Calculated properties

compound	symmetry	case	lab value	theory	result
ordered Ge0.75Si0.25	P-4m2	uniaxially strained by -1% along [001]	-	Tersoff (force field)	lowest zone-center optical phonon frequency (negative if imaginary) 167.5 cm^-1
Mn3RhN	Pm-3m	under an applied pressure of 12 GPa	-	LDA	lowest zone-center optical phonon frequency (negative if imaginary) -123.7 cm^-1
Fe3Co4Ni2Ga3	P-3m1	-	-	PET-OMat-S (machine-learned potential)	lowest zone-center optical phonon frequency (negative if imaginary) 76.71 cm^-1
SrGdCu10	P6/mmm	-	-	SevenNet-0 (machine-learned potential)	lowest zone-center optical phonon frequency (negative if imaginary) 54.30 cm^-1
cinnabar CdTe	P3221	on the lattice of HgTe	-	PBE+D3	lowest zone-center optical phonon frequency (negative if imaginary) 21.37 cm^-1
MgHfZr2	Pmm2	-	-	PET-MAD-S 1.6 (machine-learned potential)	lowest zone-center optical phonon frequency (negative if imaginary) 54.73 cm^-1
HfVO4	P21/c	-	-	PET-OMat-S (machine-learned potential)	lowest zone-center optical phonon frequency (negative if imaginary) -28.25 cm^-1
ScN	P63mc	on the lattice of GaN	ScN (Fm-3m): electronic permittivity = 8.3 (film, spectroscopic ellipsometry); unstrained ScN (Fm-3m): refractive index = 2.46	PBE	lowest zone-center optical phonon frequency (negative if imaginary) 126.0 cm^-1; orientationally averaged electronic relative permittivity εr,∞ 6.770; directionally averaged long-wavelength refractive index 2.602; linear birefringence (e-ray index minus o-ray index) 0.054
ordered Si0.5Ge0.5	R-3m	uniaxially strained by +1% along [11-20]	-	GFN1-xTB (tight binding)	lowest zone-center optical phonon frequency (negative if imaginary) 69.41 cm^-1
AlB2-type ScB2	-	-	-	PBE	lowest zone-center optical phonon frequency (negative if imaginary) 413.8 cm^-1
LiNiO2	P4/mmm	-	-	PBE	lowest zone-center optical phonon frequency (negative if imaginary) 156.9 cm^-1
LaYH6O6	P-6	-	-	MACE-MPA-0 (machine-learned potential)	lowest zone-center optical phonon frequency (negative if imaginary) 101.0 cm^-1
ScGaAl2O6	R3	-	-	CHGNet 0.3.0 (machine-learned potential)	lowest zone-center optical phonon frequency (negative if imaginary) 167.7 cm^-1
YSc3B4O12	R32	-	-	MACE-MPA-0+D3(BJ) (machine-learned potential)	lowest zone-center optical phonon frequency (negative if imaginary) 42.56 cm^-1
Zn4SnSiO8	F-43m	-	-	rigid-ion Morse (force field)	lowest zone-center optical phonon frequency (negative if imaginary) 113.2 cm^-1
cubic WO3	-	uniaxially strained by -1% along [110]	-	PBE	lowest zone-center optical phonon frequency (negative if imaginary) -295.5 cm^-1
NaLuS2	R-3m	+3.6% shear strain between [1-100] and [11-20]	-	PET-OMat-S (machine-learned potential)	lowest zone-center optical phonon frequency (negative if imaginary) 108.2 cm^-1
Ge2Si	Imm2	-	-	r2SCAN	lowest zone-center optical phonon frequency (negative if imaginary) 93.34 cm^-1
NiAs-type MoN	P63/mmc	+1% uniaxial strain along [0001], other dimensions held	-	PBEsol	lowest zone-center optical phonon frequency (negative if imaginary) 114.2 cm^-1
Zr6PtZn	Pm-3	-	-	SevenNet-0 (machine-learned potential)	lowest zone-center optical phonon frequency (negative if imaginary) 50.22 cm^-1
ordered IrSi0.25Ge0.75	Pm	-	-	PET-OMat-S (machine-learned potential)	lowest zone-center optical phonon frequency (negative if imaginary) 76.19 cm^-1
Ca2Ge	Fm-3m	+4.5% equibiaxial strain in (001), other strain components zero	-	PBE	lowest zone-center optical phonon frequency (negative if imaginary) 125.5 cm^-1
ZnCl2	-	sheet, strained +1% along both in-plane axes	-	PBE	lowest zone-center optical phonon frequency (negative if imaginary) 110.0 cm^-1
YAlO3	Imma	-	YAlO3 (orthorhombic distorted perovskite (Pbnm), Pnma): electronic permittivity = 3.625 (single crystal, along b, 300 K, spectroscopic ellipsometry); YAlO3 (perovskite): refractive index = 1.94 (emission peak 347 nm)	PBEsol	lowest zone-center optical phonon frequency (negative if imaginary) 118.5 cm^-1; orientationally averaged electronic relative permittivity εr,∞ 4.258; directionally averaged long-wavelength refractive index 2.064